| compound | space group | functional | mean atomic volume [Å³ per atom] | experiment |
|---|---|---|---|---|
| molybdenum (Mo) | Im-3m | rev-vdW-DF2 | 15.6 | volume = 15.59 Å³/atom (diffraction) |